Simulation summary

ordered W₀.₂₅Mo₀.₇₅Se₀.₂₅Te₁.₇₅ (space group P3m1, trigonal) by rVV10 -> calculated widest DOS gap near the Fermi level EF 0.484 eV, calculated E_LUMO − E_HOMO 0.484 eV
ScLaBiFeO₆ (space group R3, rhombohedral) by MACE-MPA-0 (machine-learned potential) (remark: not the ground state) -> ΘD (elastic) 390.8 K
CdZn₂O₃ (space group P3m1, trigonal), Ga-for-Cd substitution (site 2 of 2), site fraction 1/6 by DFT-PBEsol (remark: doubtful) -> substitution energy -2.76 eV
VGaSb (space group P3₁12, trigonal), (0001) face, d_slab = 11.6 Å by DFT-PBEsol -> surface formation energy 1.21 J/m2
GaAl₂N₃ (space group P6₃mc, hexagonal), neutral N monovacancy (next to 1 Al and 3 Ga), periodic cell with 48 atoms by AM05 -> calculated widest DOS gap near the Fermi level EF 1.866 eV, calculated E_LUMO − E_HOMO 0.000 eV; vs observed: GaAl2N3 (alloy, P63mc): band gap 4.87 eV (film, optical transmittance and reflectance)
ordered Cd₀.₇₅Hg₀.₂₅Se₀.₂₅Te₀.₇₅ (space group R3m, rhombohedral) by DFT (LDA) -> calculated E_LUMO − E_HOMO 0.113 eV
ordered Na₀.₅Li₁.₅CO₃ (space group C2/m, monoclinic) by DFT-r2SCAN (remark: doubtful: the cell and its end members may not have kept one structure) -> mixing enthalpy with respect to C2/m Na₂CO₃ and C2/m Li₂CO₃ 38.21 meV atom⁻¹
CoPtNi (space group Imm2), (010) surface, 7.3 Å film by DFT-PBE -> mean density of states in a window of roughly ±0.2 eV centred on EF 1.397 states/eV per atom, spin polarization near the Fermi level -75.33 %, highest spin magnetic moment among all atomic sites 2.049 μB
ordered Ba₀.₂₅Sr₀.₂₅Ca₀.₅NbO₃ (space group I4mm, tetragonal) by DFT-PBEsol -> formation energy from the elements -2.88 eV per atom
O3-sodium cobalt oxide (space group R3̄m, rhombohedral), neutral Li interstitial, periodic cell with 28 atoms by DFT-PBEsol -> largest displacement magnitude among host-lattice atoms 0.333 Å
Ti₂CN (space group P4/mmm, tetragonal) by GFN1-xTB (tight binding) -> Voigt–Reuss–Hill shear modulus 129.1 GPa, Young's modulus (Voigt–Reuss–Hill average) 331.8 GPa, mixing enthalpy with respect to Fm3̄m TiN and Fm3̄m TiC -56.90 meV atom⁻¹, Hill-averaged Poisson ratio 0.285, longitudinal sound velocity vl (polycrystalline) 8.990 km/s, vt (polycrystal) 4.930 km/s; vs observed: Ti2CN (alloy, Fm-3m): Young's modulus 430 GPa (sound velocity), Poisson's ratio 0.17 (sound velocity)
Na2SrCdSb2 (space group Pmc21), neutral Cd vacancy, 24-atom cell, from the pure elements by AM05 (remark: doubtful: it includes the strain energy of another functional's geometry) -> formation energy E_f 1.76 eV